Q: What does DFT (PBEsol) give for a neutral magnesium-site vacancy (V(Mg)) (site 1 of 2) in Mg2Y Laves phase (36-atom simulation cell)?
A: The electronic density of states near the Fermi level (within about 0.4 eV) is 1.117 states/eV per atom.

Q: What does r2SCAN+D3(BJ) give for a neutral fluorine interstitial (F(i)) in delafossite silver indium oxide in R-3m, No. 166 (28-atom simulation cell)?
A: The calculated HOMO-LUMO gap is 0.000 eV.

Task: estimate the r2SCAN meta-GGA result for a (001)-oriented surface of Si (silicon) (film thickness: 4.1 Å, termination: H).
Answer: surface formation energy with respect to the bulk and H2 molecules 0.514 J/m²

Q: What does DFT (PBEsol) give for InGaAl2O6 in Cm, No. 8?
A: The effective mass of electrons is 0.29 m_e.

Q: What does DFT (PBE) give for a (100)-oriented surface of PdNiGe2 in Pmn2_1, No. 31 (7.1 Å slab)?
A: The γ_surf is 1.19 J/m².

Q: What does r2SCAN+D3(BJ) give for Mo4S5SeTe2 in Cm?
A: The unit-cell edge length a is 16.05 Å, the lattice parameter b is 3.276 Å, the c-axis lattice parameter is 11.30 Å, the volumetric mass density is 6.005 g/cc, the mean NN distance is 2.461 Å and the lattice parameter β (conventional cell) is 125.2 °.

Q: What does r2SCAN meta-GGA give for the (10-10) surface of wurtzite MgS in P63mc (10.5 Å film)?
A: The mean NN distance is 2.384 Å, the film thickness (nucleus to nucleus) is 8.377 Å and the shortest interatomic distance d_min is 2.319 Å.

Q: What does rev-vdW-DF2 give for H5P3O10 in P-1, No. 2?
A: The average volume per atom is 9.2 Å3/atom.

Task: estimate the AM05 result for scandium on the titanium site (Sc(Ti)) (next to 10 Pd and 4 Ti) in Ti3Pd5 in P4/mmm, No. 123 (on 1 of 12 sublattice sites).
Answer: electronic density of states near the Fermi level (within about 0.4 eV) 0.786 states/eV per atom

Task: estimate the DFT (PBEsol) result for nickel on the titanium site (Ni(Ti)) in tetragonal strontium titanate in I4/mcm, No. 140 (on 1 of 8 sublattice sites).
Answer: substitution energy E_sub 8.10 eV

Task: estimate the r2SCAN meta-GGA result for carbon on the nitrogen site (C(N)) in CaN2 (calcium diazenide) in I4/mmm, No. 139 (25% C doping).
Answer: unit-cell edge length a 3.653 Å, c-axis lattice parameter 6.021 Å, d_avg (doped site to nearest atom) 1.217 Å and relative variation of the volume per atom 5.123 %

Task: estimate the optB88-vdW result for a (10-10)-oriented surface of δ2-molybdenum mononitride (10.0 Å slab).
Answer: work function φ 4.52 eV
In experiments on MoN (phase not stated), the work function is 5.33 eV (capacitor top electrode material).

Task: estimate the DFT (PBE) result for CoPd in C2/m, No. 12.
Answer: electronic density of states near the Fermi level (within about 0.2 eV) 1.176 states/eV per atom, average band velocity magnitude at EF 2.657 10⁵ m/s, spin polarisation of the electronic states near the Fermi level -78.05 % and maximum site-projected spin moment 1.968 μ_B
Experimentally, CoPd (alloy, Fm-3m) has an ordered moment of 2 μB (for Co, neutron diffuse scattering).

Task: estimate the r2SCAN meta-GGA result for SiSn in Cm.
Answer: unit-cell edge length a 7.372 Å, lattice parameter b 12.77 Å and c-axis lattice parameter 17.50 Å

Q: What does r2SCAN meta-GGA give for Lu substituting for Zr (4-fold site) in Zr3GeO8 in I-42m (1 in 6)?
A: The substitution energy E_sub is 2.63 eV.

Task: estimate the DFT (PBE) result for the (100) surface of RhO2 in P42/mnm (6.7 Å film).
Answer: work function φ 6.38 eV

Task: estimate the DFT-LDA result for a (001)-oriented surface of Cu2As in P4/nmm, No. 129 (11.9 Å slab).
Answer: electronic density of states near the Fermi level (within about 0.2 eV) 0.422 states/eV per atom

Q: What does DFT (PBEsol) give for a (11-20) film of CoCu (about 7 Å thick)?
A: The net magnetic moment μ is 0.84 Bohr magnetons per atom.

Q: What does rev-vdW-DF2 give for a neutral selenium-site vacancy (V(Se)) in MoSeTe in P-6m2, No. 187 (24-atom supercell, referenced to the pure elements)?
A: The energy of formation is 3.42 eV.

Q: What does DFT (PBEsol) give for ScInGeSiO7 in P1, No. 1?
A: The average volume per atom is 12.2 Å3/atom.

Task: estimate the MACE-MPA-0 (machine-learned potential) result for Mg2PbO4 in Fd-3m, No. 227.
Answer: Voigt-Reuss-Hill Poisson ratio ν_VRH 0.311, longitudinal sound velocity vl (polycrystalline) 5.673 km s⁻¹, vt (polycrystal) 2.972 km s⁻¹ and Debye temperature ΘD from the average sound velocity 427.4 K

Task: estimate the GLLB-SC result for InAlN2 in P3m1.
Answer: calculated band gap 1.92 eV
In the lab, Al0.5In0.5N (alloy, wurtzite, P63mc) shows an optical gap of 2.56 eV (film, sputtered on sapphire, degenerate n-type 10^20-10^21 cm-3, Burstein-Moss shifted).

Q: What does AM05 give for a (101)-oriented surface of NbNiSi in P4_2/mmc, No. 131 (13.2 Å slab)?
A: The calculated band gap is 0.00 eV.

Q: What does rev-vdW-DF2 give for bismuth on the selenium site (Bi(Se)) (site 1 of 4) in TaMoSe4 in P-3m1, No. 164 (4.17% Bi doping) (remark: doubtful: the average over energy may be far from the value at the Fermi level itself, and can even change the other way)?
A: The electronic density of states near the Fermi level (within about 0.4 eV) is 0.373 states/eV per atom.

Q: What does non-SCC DFTB (tight binding) give for SiC in R-3m?
A: The average volume per atom is 11.0 Å3/atom.
Measurements on SiC (R3m) find a volume of 10.33 Å³/atom (diffraction).

Q: What does PBE+D3(BJ) give for SnP2S6 in R3, No. 146?
A: The average volume per atom is 22.0 Å3/atom.

Q: What does r2SCAN meta-GGA give for tin on the scandium site (Sn(Sc)) (next to 1 Sb, 1 Sc and 7 Te) in Sc2Sb2SeTe5 in Cm, No. 8 (on 1 of 6 sublattice sites) (remark: doubtful: it includes the strain energy of another functional's geometry)?
A: The substitution energy E_sub is 2.60 eV.

Q: What does AM05 give for CuZnAl4 in I422, No. 97?
A: The lowest Γ-point phonon frequency excluding acoustic modes (imaginary reported as negative) is 126.2 cm⁻¹.

Task: estimate the DFT (PBE) result for a (100)-oriented surface of stishovite (silica) in P4_2/mnm, No. 136 (8.4 Å slab).
Answer: calculated direct band gap 4.724 eV
In experiments on bulk SiO2 (P42/mnm), the optical gap is 8.75 eV (single crystal, 290 K, optical absorption threshold).

Q: What does HSE06@PBE give for Ga6Al2P7As in P3m1, No. 156?
A: The calculated largest energy gap near the Fermi level is 1.996 eV and the calculated HOMO-LUMO gap is 1.996 eV.

Task: estimate the r2SCAN meta-GGA result for Sr2H3NSe6 in P-62m, No. 189 (remark: doubtful: the gap is so narrow that the bands may be crossed or inverted).
Answer: calculated band gap 0.12 eV

Q: What does HSE06@PBE give for the (11-20) surface of GeSi3 in R3m (11.6 Å film, hydrogen-capped)?
A: The ionization potential is 4.90 eV.